First-principles data

1. Ag4Ni5 (I4/mmm): MACE-MPA-0 (machine-learned potential) heat of formation 0.11 eV atom⁻¹
2. HgZn4S2Te3 (R3m): Stillinger-Weber (force field) shear modulus (VRH average) 27.95 GPa, Young's modulus E in the Hill approximation 75.10 GPa, elastic stiffness constant C11 134.4 GPa, elastic stiffness constant C12 69.58 GPa, elastic stiffness constant C13 53.26 GPa, elastic stiffness constant C33 108.0 GPa
3. trigonal Sr2Ni3 (P-3m1): r2SCAN heat of formation -0.05 eV atom⁻¹
4. monoclinic Mg5Sn2 (C2/m): PBEsol average volume per atom 22.5 Å³ per atom
5. ZrNiSi (P-62m): HSE06 calculated bandgap energy 0.00 eV
6. Nb6PdGa (R-3): r2SCAN average DOS within approximately ±0.4 eV of the Fermi level 1.173 states/eV per atom
7. monoclinic Na4MgSi2Se6 (C2), -3% [100] uniaxial strain, lateral dimensions fixed: B1WC calculated bandgap energy 3.75 eV [lab value: unstrained Na4MgSi2Se6 (monoclinic, C2): band gap 2.85 eV]
8. monoclinic Ca4Hf3TiO11 (Pm): r2SCAN heat of formation -3.41 eV atom⁻¹
9. Zr2MnIr2RuAl2 (P-4m2): PBEsol average DOS within approximately ±0.2 eV of the Fermi level 0.611 states/eV per atom, DOS spin polarization near E_F -81.20 %, maximum spin magnetic moment on a single atom 0.946 μ_B
10. tetragonal Sc2Ag (I4/mmm): MACE-MPA-0 (machine-learned potential) (remark: without LO-TO splitting) highest Γ-point phonon frequency 166 1/cm
11. rhombohedral GaS (gallium monosulfide) (R-3m), at p = 2 GPa: rev-vdW-DF2 calculated bandgap energy 1.38 eV [lab value: GaS (3-layer polytype, R-3m): band gap 2.55 eV (film, room-temperature photoluminescence)]
12. double perovskite tricalcium tungstate, (100) biaxial strain, ε = +0.5%: HSE06 longest W bond length in the first coordination shell 1.933 Å, lattice strain Δd/d_0 of the (100) planes -0.359 %
13. Ti2CuAl4 (R-3m), on the lattice of Pt2CuAl4: PBEsol average DOS within approximately ±0.2 eV of the Fermi level 0.555 states/eV per atom
14. monoclinic InAl3N4 (Pm), (001) biaxial strain, ε = +1%: r2SCAN average volume per atom 11.7 Å³ per atom
15. LuScB2O6 (R-3): HSE06 calculated bandgap energy 6.59 eV
16. trigonal Co2C (dicobalt carbide) (P-31m): r2SCAN crystal density 8.082 g/cc, average distance from each atom to its closest neighbor 1.881 Å, a-axis lattice constant 4.649 Å, lattice constant c 4.277 Å, ⟨d_NN⟩ (C site, 6-fold coordination) 1.887 Å [lab value: Co2C (Pnnm): density 7.76 g/cm³]
17. rhombohedral SnGe3Si6 (R3m): MACE-MPA-0 (machine-learned potential) (remark: without LO-TO splitting) highest Γ-point phonon frequency 403 1/cm
18. tetragonal Ni4FeGa5 (P4/mmm), in the unit cell of Ru4FeGa5: PBEsol calculated bandgap energy 0.00 eV
19. TiAlCu3 (R3m), R3m order with 50% unlike pairs: r2SCAN (remark: doubtful: a label or description may not fit the structure that was computed) energy difference ΔE with respect to the R3m arrangement having 57% dissimilar-atom pairs 6.192 meV atom⁻¹
20. tetragonal Pt6CoSi7 (P4/mmm): MACE-MPA-0 (machine-learned potential) (remark: doubtful: it relaxed to a cell whose proportions differ from the given one's by over 8%) heat of formation -0.24 eV atom⁻¹
21. NaLiTa2S4 (P-3m1): r2SCAN elastic stiffness constant C13 38.97 GPa, elastic stiffness constant C33 147.4 GPa, elastic stiffness constant C44 49.08 GPa, ν (Hill average) 0.222, polycrystalline longitudinal sound velocity 5.146 km s⁻¹, shear sound speed (polycrystalline) 3.077 km s⁻¹
22. La3Te4 (I-43d), +2% uniaxial strain along [110], other dimensions held: MACE-MPA-0 (machine-learned potential) strain energy E_s 2.614 meV atom⁻¹, axial stress under uniaxial loading (tensile positive) 1.213 GPa
23. K2O (dipotassium monoxide), 2D sheet: optB88-vdW frequency of the lowest Γ-point optical mode (negative values denote imaginary frequencies) 133.3 1/cm
24. monoclinic C4H7BrClNS2 (Cc), at p = 1 GPa: HSE06+D3 longest H bond length in the first coordination shell 1.094 Å, (V − V_0)/V_0 -6.779 %
25. tetragonal V6Ga2C (P4/mmm): rSCAN (remark: doubtful: it includes the strain energy of another functional's geometry) heat of formation -0.36 eV atom⁻¹
26. triclinic ScGaNb2O8 (P-1), (010) biaxial strain, ε = +1.5%: CHGNet 0.3.0+D3(BJ) (machine-learned potential) strain energy E_s 4.157 meV atom⁻¹, average in-plane normal stress (+ tensile, − compressive) 3.886 GPa
27. monoclinic TiZn2Al5 (C2/m), (010) biaxial strain, ε = -2%: MACE-MPA-0 (machine-learned potential) (remark: doubtful) strain energy E_s 5.760 meV atom⁻¹, average in-plane normal stress (+ tensile, − compressive) -3.163 GPa
28. trigonal MgCd5S3Te3 (P3m1): r2SCAN average volume per atom 29.9 Å³ per atom
29. tetragonal FeIr3Ga2 (P4/mmm), +2% (110) biaxial strain, out-of-plane dimension fixed: r2SCAN total magnetic moment per atom 0.73 Bohr magnetons per atom
30. monoclinic Ni5AgCu4Al2 (Cm): HSE06 average DOS within approximately ±0.4 eV of the Fermi level 0.248 states/eV per atom
31. rhombohedral TlAgMnSnI6 (R3): r2SCAN calculated bandgap energy 2.00 eV
32. Lu2Zn3Si (Fmmm): r2SCAN+SOC calculated bandgap energy 0.00 eV